crystal  space group  case  method  remark  result  experimental value
Ta6CN5  P-31m  -  HSE06  -  D(E) averaged from about 0.4 eV below to about 0.4 eV above EF 0.214 states/eV per atom  -
GaAl₂BN₄  #82  -  PET-OMat-S (machine-learned potential)  -  G_Hill 146.0 GPa; aggregate Young's modulus Y (VRH) 357.4 GPa; elastic constant C11 350.2 GPa; elastic constant C12 149.4 GPa; elastic constant C13 153.2 GPa; elastic constant C33 331.8 GPa  -
AgCuSi  #216  -  r2SCAN  -  dimensionless electron–phonon coupling λel-ph 0.431; mean free path of electrons at 300 K 10.66 nm  -
Sr₂GeO₄ (strontium orthogermanate)  #40  -  rigid-ion Morse (force field)  -  cell volume per atom 16.2 Å³ per atom  -
Si₅C  #156  under biaxial strain of -0.8% in the (0001) plane  MACE-MPA-0 (machine-learned potential)  -  strain energy 0.903 meV/atom; average in-plane normal stress (+ tensile, − compressive) -1.053 GPa  -
BaAgSb  #109  -  r2SCAN  -  calculated bandgap energy 0.38 eV  -
Mg3Zn3S2Se4  Cm  +2% uniaxial strain along [010]  revPBE0  -  calculated bandgap energy 3.75 eV  -
SrCu₂SiSSe₃  #1  -  HSE06  -  cell volume per atom 23.2 Å³ per atom  -
In3AlN3P  P3m1  -  MN15-L  -  D(E) averaged from about 0.2 eV below to about 0.2 eV above EF 0.073 states/eV per atom  -
Lu₃ScTe₃O₄  #38  -  N12-SX  -  calculated bandgap energy 0.00 eV  -
Sn₂SiC  #156  +2% uniaxial strain parallel to [0001]  PBEsol  -  cell volume per atom 21.3 Å³ per atom  -
ScPdCuZn  F-43m  -  MACE-MPA-0 (machine-learned potential)  -  G_Hill 20.79 GPa; aggregate Young's modulus Y (VRH) 58.15 GPa; elastic constant C11 103.0 GPa; elastic constant C12 91.39 GPa; elastic constant C44 45.23 GPa; Hill-averaged Poisson ratio 0.398  -
K₂Li₂SeS  #74  -  HSE06@PBE  -  calculated bandgap energy 3.88 eV  -
MgPd₂Zn₃  #191  -  HSE06  -  calculated bandgap energy 0.00 eV  -
PbCdSn₂TeSe₃  #47  -  LDA  -  D(E) averaged from about 0.4 eV below to about 0.4 eV above EF 0.119 states/eV per atom; ω_max(Γ) of the simulation cell 138.5 cm⁻¹; mixing energy relative to PbCdSn₂Se₄ and PbCdSn₂Te₄ in the Pmmm structure 13.05 meV/atom  -
stannite-type Cu₂CdSnTe₄  -  -  PBEsol  -  cell volume per atom 29.4 Å³ per atom  -
cubic titanium carbide  -  -  PBEsol  -  compression modulus 267 GPa  bulk modulus = 241 GPa (single crystal, 298 K)
V₆CN₂  #149  -  PET-OMAD-S (machine-learned potential)  without LO-TO splitting  ω_max(Γ) 727 cm⁻¹  -
K₃InBr₄  #139  under biaxial strain of +1.2% in the (001) plane  r2SCAN  -  strain energy 1.328 meV/atom; average in-plane normal stress (+ tensile, − compressive) 0.472 GPa  -
SnPbSeTe  #26  -  HSE06  -  calculated bandgap energy 0.71 eV  -
Mg3ZrAu4  Im-3m  -  rSCAN  doubtful: it includes the strain energy of another functional's geometry  E_f -0.55 eV/atom  -
TiFe2Ga  Fm-3m  -  r²SCAN+SOC  doubtful  magnetic moment 0.92 μ_B/atom  -
layered LiRhO₂  -  -  HSE06@PBE  -  calculated bandgap energy 3.26 eV  -
CO₂ (carbon dioxide)  #33  -  r2SCAN  -  ρ_calc 3.221 g cm⁻³; mean nearest-neighbour distance 1.384 Å; a-axis length 4.076 Å; lattice parameter b 5.532 Å; unit-cell edge length c 4.025 Å; avg. NN distance at the C site (4 neighbors) 1.394 Å  CO2 (dry ice, Pa-3): density = 1560 kg/m³, or 1.56 g/cm³
ZrSnO₄  #65  -  r2SCAN  without LO-TO splitting  ω_max(Γ) 765 cm⁻¹  -
Ge₃Si₂C  #156  under biaxial strain of +0.5% in the (101̄0) plane  r2SCAN  without LO-TO splitting  ω_max(Γ) 742 cm⁻¹  -
ScTiFe₄  #216  -  r2SCAN  doubtful; without LO-TO splitting  ω_max(Γ) 365 cm⁻¹  -
ZrTa₅C₆  #164  -  PET-OMat-S (machine-learned potential)  -  elastic constant C44 214.4 GPa; Hill-averaged Poisson ratio 0.241; longitudinal sound speed in the polycrystalline material 6.451 km/s; transverse acoustic velocity vT in polycrystalline form 3.768 km/s; θD from the mean sound velocity 551.4 K  -
Hg₄S₃Te  #31  -  r2SCAN  -  cell volume per atom 28.2 Å³ per atom  -
TiSnO₄  #109  -  LDA  -  E_f -2.72 eV/atom  -
Pd₂Cd₅Au  #65  -  r2SCAN  doubtful: the cell and its end members may not have kept one structure  mixing energy relative to PdAu₃ and PdCd₃ in the I4/mmm structure -50.65 meV/atom  -
TiNbCN  #119  -  PET-MAD-S 1.6 (machine-learned potential)  -  G_Hill 160.0 GPa; aggregate Young's modulus Y (VRH) 399.1 GPa; elastic constant C11 567.6 GPa; elastic constant C12 109.3 GPa; elastic constant C13 110.0 GPa; elastic constant C33 573.1 GPa  TiNbCN (alloy, Fm-3m): Young's modulus = 460 GPa (sound velocity)